Simulation summary

| Compound | Symmetry | System | Theory | Remark | Result | measured |
|---|---|---|---|---|---|---|
| Ga3N2P | P63mc | carbon incorporated on the nitrogen sublattice (site 1 of 2), C doping level: 25% | DFT (PBEsol) | - | N(E) within ~0.4 eV of EF 0.124 states/eV per atom | - |
| W3TaS7Se | P3m1 | - | GFN1-xTB (tight binding) | - | N(E) within ~0.4 eV of EF 0.270 states/eV per atom | - |
| Hf3SnC4 | P-43m | - | PET-OMat-S (machine-learned potential) | - | incompressibility 137 GPa | - |
| ordered InP0.5As0.5 | R3m | silicon incorporated on the indium sublattice (next to 4 As), Si doping level: 6.25% | DFT (r2SCAN) | - | calculated widest DOS gap near the Fermi level EF 0.319 eV; calculated highest occupied to lowest unoccupied eigenvalue gap 0.000 eV | - |
| Al2NP | P3m1 | neutral interstitial phosphorus, (0001) biaxial strain ε = -2% (indexed on the ordered crystal's axes), 36 atoms per cell, elemental reference states | SevenNet-l3i5 (machine-learned potential) | - | formation energy 1.0 eV | - |
| CdSnSb2(11-20) slab | R3m | 9.3 Å thick film | DFT (PBE) | - | ionization potential 4.5 eV | - |
| LuScTa2O8 | P2 | - | DFT (PBE) | - | calculated widest DOS gap near the Fermi level EF 4.221 eV; calculated highest occupied to lowest unoccupied eigenvalue gap 4.221 eV | - |
| HfTiCu2Ge2 | I4mm | - | PET-OMat-S (machine-learned potential) | - | formation energy -0.4 eV per atom | - |
| WTiN2 | P-3m1 | neutral tungsten vacancy, 36-site supercell | AM05 | - | N(E) within ~0.4 eV of EF 0.365 states/eV per atom | - |
| Cu2TlS2(101) slab | I4/mmm | 3.6 Å thick film | DFT (r2SCAN) | doubtful: it includes the strain energy of another functional's geometry | γ_surf 0.4 J/m² | - |
| GeBi2Te4 | R3m | - | rev-vdW-DF2 | - | mean atomic volume 33 Å^3/atom | GeBi2Te4 (R-3m): volume = 29.61 Å³/atom (diffraction) |
| RuIr | R-3m | (11-20) surface, 5.4 Å film | DFT (PBEsol) | - | γ_surf 3.4 J/m² | - |
| HgTe | P3221 | Se substituting for Te, 1 in 12 | r²SCAN+D4 | doubtful: it includes the strain energy of another functional's geometry | substitutional energy -0.1 eV | - |
| SnSSe | I41md | neutral sulfur vacancy, 24-site supercell | DFT (LDA) | - | calculated highest occupied to lowest unoccupied eigenvalue gap 0.000 eV | - |
| In2NP | P3m1 | - | DFT (PBEsol) | - | N(E) within ~0.2 eV of EF 0.127 states/eV per atom | - |
| Cd3Hg2Zn2Te7 | R3m | antimony incorporated on the tellurium sublattice (site 3 of 7), Sb doping level: 14.3% | DFT (PBE) | - | calculated highest occupied to lowest unoccupied eigenvalue gap 0.000 eV | - |
| Ga2NAs(11-20) slab | R3m | 5.4 Å thick film | DFT (PBE) | - | calculated band gap 0.4 eV | - |
| Ni2TlS2 | I4/mmm | Sn substituting for Ni, 1 in 10 | DFT (PBEsol) | - | a 3.713 Å; c lattice constant 13.04 Å; ⟨dNN⟩ (dopant site, 4-fold coordination) 2.600 Å; relative change in mean atomic volume 3.805 % | - |
| YScN2 | P4/mmm | - | DFT (PBEsol) | doubtful | elastic constant C44 140.6 GPa; Poisson's ratio from the Hill-averaged bulk and shear moduli 0.199; longitudinal sound velocity vl (polycrystalline) 8.437 km s⁻¹; transverse acoustic velocity vT in polycrystalline form 5.171 km s⁻¹; Debye temperature (elastic) 726.0 K | - |
| W2MoSi6(100) slab | C2/m | 11.8 Å thick film | DFT (PBEsol) | - | WF 4.8 eV | - |
| tungsten phosphide(100) slab | I41md | 6.4 Å thick film | DFT (r2SCAN) | - | WF 4.9 eV | - |
| KNaTa2O6 | R3 | - | BLYP | - | mean atomic volume 15 Å^3/atom | - |
| FeCo8Se4S4 | I4/mmm | - | DFT (r2SCAN) | doubtful: it includes the strain energy of another functional's geometry | formation energy -0.3 eV per atom | - |
| AuNiPdSn | P3m1 | - | DFT (PBEsol) | - | a 3.989 Å; c lattice constant 5.133 Å; crystal density 11.29 g/cc; mean nearest-neighbor separation 2.507 Å; smallest interatomic separation 2.492 Å | - |